Calculated properties

We ran MACE-MPA-0 (machine-learned potential) on D022 TaAl3 [I4/mmm] and found that its elastic tensor component C44 is 133.3 GPa, its Poisson's ratio from the Hill-averaged bulk and shear moduli is 0.211, its longitudinal sound velocity v_l (polycrystalline) is 6.649 km s⁻¹, its transverse elastic wave velocity in the polycrystal is 4.025 km s⁻¹ and its θ_D from the mean sound velocity is 533.6 K. Experiment gives unstrained IrMn (P4/mmm) a volume of 13.53 Å³/atom (diffraction). We ran GGA-PBE on L10 IrMn [P4/mmm, No. 123] (+2.4% isotropic strain within the (110) plane) and found that its volume per atom is 13.7 Å^3/atom.